Computed values

apatite-type Ba5FMn3O12 was studied in r2SCAN+U, where its volume equals 17 Å³ per atom.

When Cl3NdO12 (P63/m) is measured, the volume is 13.78 Å³/atom (diffraction). Cl3NdO12 (No. 176) was studied in r2SCAN, where its volume equals 14 Å³ per atom.

As3CaRh6Sb (No. 187) was studied in r2SCAN, where its volume equals 16 Å³ per atom.

C12H8N6O2S (No. 15) was studied in r2SCAN+rVV10, where its volume equals 10 Å³ per atom.